SrO (space group No. 194), +2% biaxial strain in the (11-20) plane by TASK → onset of strong absorption (10 per μm) 5.539 eV, reflectance at 589 nm 7.873 %, refractive index at 589 nm 1.780, extinction coefficient at 589 nm 0.000, refractive index at 193 nm 2.173, extinction coefficient at 193 nm 0.240; vs measured: unstrained SrO (Fm-3m): refractive index = 1.87 (average index)
YLuAu6 (space group No. 25), -0.75% uniaxial strain along [001] by r2SCAN meta-GGA → lattice constant a 4.994 Å, lattice constant b 6.160 Å, lattice constant c 5.047 Å, density 15.46 g/cm³, mean distance to the nearest neighbour 2.925 Å, shortest distance from Y to its first shell of neighbours 2.975 Å
argyrodite-type Li6PSe5Cl by SevenNet-0 (machine-learned potential) → lowest optical phonon at the zone centre (negative if imaginary) -161.9 cm⁻¹
Ru2NiAgAl6 (space group No. 38) by r2SCAN meta-GGA → lattice constant a 4.421 Å, lattice constant b 4.424 Å, lattice constant c 14.15 Å, density 6.370 g/cm³, mean distance to the nearest neighbour 2.555 Å
YBr3 (space group No. 148) by r2SCAN+D3(BJ) → hole mass (harmonic mean over directions) 1.155 m_e, shear modulus (Hill average) 6.23 GPa, Young's modulus (Hill average) 15.86 GPa, elastic constant C11 26.97 GPa, elastic constant C12 12.61 GPa
Co3Ni (space group No. 166), -3% biaxial strain in the (0001) plane by DFT (PBEsol) → density of states within about 0.2 eV of the Fermi level 0.967 states/eV per atom, mean Fermi velocity 3.412 10⁵ m/s, spin polarisation near the Fermi level -69.91 %, largest spin moment on one atom 1.678 μB, mean in-plane stress, positive in tension -18.57 GPa
NiSbO2 (space group No. 20), no spin by DFT-LDA → density of states within about 0.4 eV of the Fermi level 0.726 states/eV per atom
GaB4Sb3P2 (space group No. 160) by PET-OMat-S (machine-learned potential) → formation energy 0.20 eV per atom
TlFeCl6 (space group No. 148) by SCAN → magnetic moment 0.62 μB per atom
Co6AgRu2Al6 (space group No. 69) by DFT-LDA → density of states within about 0.4 eV of the Fermi level 0.803 states/eV per atom, spin polarisation near the Fermi level -54.86 %, largest spin moment on one atom 1.207 μB
Sc2Pt8Bi (space group No. 123) by r2SCAN meta-GGA → density 16.27 g/cm³, mean distance to the nearest neighbour 2.805 Å, lattice constant a 3.993 Å, lattice constant c 11.90 Å, mean distance from the Bi site to its 8 nearest neighbours 2.821 Å
NbRh (space group No. 51) by N12 → volume 15.5 Å³ per atom; vs measured: NbRh (P4/mmm): volume = 15.38 Å³/atom (diffraction)